DFT results

Calculations on alpha-ZrSi in Pnma (+1.5% biaxial strain in the (010) plane) with PBE yield a longest distance from Si to its first shell of neighbours of 2.979 Å and a strain normal to the (010) plane of -1.155 %.
With HSE06@PBE, we obtain for LiBiO3 (lithium bismuthate) in R-3c (with the lattice vectors of LiNbO3) a theoretical band gap of 2.48 eV. In the lab, unstrained LiBiO3 (Pccn) shows an optical gap of 1.8 eV (diffuse reflectance).
Calculations on Ni3Cu3Sn2 in R-3m with MACE-MPA-0 (machine-learned potential) yield a lowest optical phonon at the zone centre (negative if imaginary) of 57.23 cm⁻¹.
Calculations on wurtzite boron monophosphide in P63mc with CHGNet 0.3.0 (machine-learned potential) yield a shear modulus (Hill average) of 27.29 GPa, a Young's modulus (Hill average) of 77.25 GPa, an elastic constant C11 of 196.5 GPa, an elastic constant C12 of 120.8 GPa, an elastic constant C13 of 133.1 GPa and an elastic constant C33 of 198.6 GPa. When BP (F-43m) is measured, the shear modulus is 136 GPa and the Young's modulus is 362 GPa (polycrystal, nanoindentation).
Calculations on VSiC2 in P3m1 with r2SCAN yield a density of states within about 0.4 eV of the Fermi level of 0.307 states/eV per atom.
With r2SCAN, we obtain for Ba2ZnGeO5 in Pmm2 a density of 5.828 g/cm³, a mean distance to the nearest neighbour of 2.036 Å, a lattice constant a of 3.739 Å, a lattice constant b of 8.922 Å, a lattice constant c of 4.208 Å and a mean distance from the Zn site to its 4 nearest neighbours of 1.987 Å.
With PET-OMat-S+D3(BJ) (machine-learned potential), we obtain for γ-InSe in R3m (+3% uniaxial strain along [0001]) (remark: without LO-TO splitting) a highest zone-center phonon frequency of 221 cm⁻¹. Measurements on unstrained InSe (γ (3R), R3m) find a highest zone-centre phonon of 225 cm⁻¹ (single crystal, A1 nonpolar mode, Raman scattering).
Calculations on InAlP2 in R3m (-2.4% uniaxial strain along [11-20]) with GFN1-xTB (tight binding) yield a volume of 23.6 Å³ per atom.
With AM05, we obtain for Ga2AlN3 in Cm a volume of 11.2 Å³ per atom.
With r2SCAN, we obtain for MnCoNi in P3m1 (+1.5% biaxial strain in the (0001) plane) (remark: doubtful) a net magnetic moment of 1.85 μB per atom.
Calculations on Co2PtRh in Cmmm with PET-OMat-S (machine-learned potential) yield a volume of 13.0 Å³ per atom.
Calculations on SnGeSiS6 in Cc with LDA (remark: doubtful) yield a hole mass (harmonic mean over directions) of 0.906 m_e.
Calculations on Mo2AlN3 in Immm (external pressure of 8 GPa) with PBEsol yield a lattice constant a of 2.808 Å, a lattice constant b of 4.109 Å, a lattice constant c of 9.457 Å, a density of 7.941 g/cm³, a mean distance to the nearest neighbour of 2.011 Å and a mean distance from the Mo site to its 6 nearest neighbours of 2.163 Å.
With PBE, we obtain for YSc2GaN4 in P4/mmm a hole mass (harmonic mean over directions) of 0.341 m_e, a shear modulus (Hill average) of 119.3 GPa, a Young's modulus (Hill average) of 291.7 GPa, an elastic constant C11 of 331.9 GPa and an elastic constant C12 of 53.42 GPa.
With revPBE, we obtain for Cr (chromium metal) in Im-3m (remark: doubtful) a theoretical band gap of 0.00 eV. When Cr (Im-3m) is measured, the band gap is 0 eV (bcc, a metal, no gap).
With PBEsol, we obtain for a sheet of Mo2SeS3 (+1.6% uniaxial strain along a shortest lattice vector) a hole mass (harmonic mean over directions) of 0.578 m_e, an energy relative to the unstrained cell of 2.636 meV/atom and a uniaxial stress, positive in tension of 1.913 N/m.
With PBEsol, we obtain for ordered Ga0.875Al0.125P0.75Sb0.25 in Pm ((001) in-plane biaxial strain of -3%, no out-of-plane cell relaxation) an energy relative to the unstrained cell of 23.35 meV/atom and a mean in-plane stress, positive in tension of -5.867 GPa.
With PET-MAD-S 1.6 (machine-learned potential), we obtain for ordered Mg0.625Cd0.375S in P222 (remark: without LO-TO splitting) a highest zone-center phonon frequency of 386 cm⁻¹.
Calculations on LaMnSi in P4/nmm (ferromagnetic) with PBE yield a density of states within about 0.4 eV of the Fermi level of 0.817 states/eV per atom, a spin polarisation near the Fermi level of -46.78 % and a largest spin moment on one atom of 1.836 μB. As measured, LaMnSi (P4/nmm) has an ordered moment of 3.27 μB (powder, for Mn, 1.4 K, neutron diffraction).
With PBEsol, we obtain for Lu2Sc2Si3 in P-6m2 a lattice constant a of 4.474 Å, a lattice constant c of 9.876 Å, a density of 5.085 g/cm³, a mean distance to the nearest neighbour of 2.615 Å, a shortest distance from Si to its first shell of neighbours of 2.440 Å and a longest distance from Si to its first shell of neighbours of 2.701 Å.
Calculations on ordered Hf0.5Ti0.5O2 in I41/a with PET-OMAD-S (machine-learned potential) yield a volume of 10.4 Å³ per atom.
Calculations on ZrFe6Ge6 in P6/mmm (+1.2% biaxial strain in the (11-20) plane) with LDA (VWN) yield a theoretical band gap of 0.00 eV.
Calculations on BaZnAsF in P4/nmm (-1.6% uniaxial strain along [100]) with PBEsol yield a theoretical band gap of 0.22 eV.
With PET-OMat-S (machine-learned potential), we obtain for ordered Ga0.5Al0.5Sb in P-4m2 (+3% [110] uniaxial strain, lateral dimensions fixed) a lowest optical phonon at the zone centre (negative if imaginary) of 59.71 cm⁻¹.
Calculations on Y2Al3BN6 in Cm (at 4.5 GPa) with HSEsol yield a theoretical smallest direct gap of 3.342 eV.
With PBEsol, we obtain for Fe2OF3 in Pmn21 (remark: not the ground state; doubtful) a density of states within about 0.4 eV of the Fermi level of 0.724 states/eV per atom and a spin polarisation near the Fermi level of -86.00 %.
Calculations on ordered Sn0.25Ge0.5Si0.25O2 in C2 with PBE yield a volume of 16.1 Å³ per atom.
Calculations on orthorhombic PdSn (+2% (100) biaxial strain) with r2SCAN (remark: doubtful) yield an energy relative to the unstrained cell of 4.356 meV/atom.
With PBEsol, we obtain for TaWC2 in P-6m2 a density of 13.06 g/cm³, a mean distance to the nearest neighbour of 2.101 Å, a lattice constant a of 3.639 Å, a lattice constant c of 4.313 Å and a mean distance from the W site to its 5 nearest neighbours of 2.123 Å.
With vdW-DF2, we obtain for SnWO5 in Pmn21 ((001) in-plane biaxial strain of -3%, no out-of-plane cell relaxation) a mean electron effective mass of 0.50 electron masses.
With PW91, we obtain for TaSiC2 in P3m1 a density of states within about 0.4 eV of the Fermi level of 0.312 states/eV per atom.
With MACE-MPA-0 (machine-learned potential), we obtain for ordered CoGe0.25Si0.75 in R3 (-1.2% (10-10) biaxial strain) an energy relative to the unstrained cell of 4.464 meV/atom and a mean in-plane stress, positive in tension of -5.458 GPa.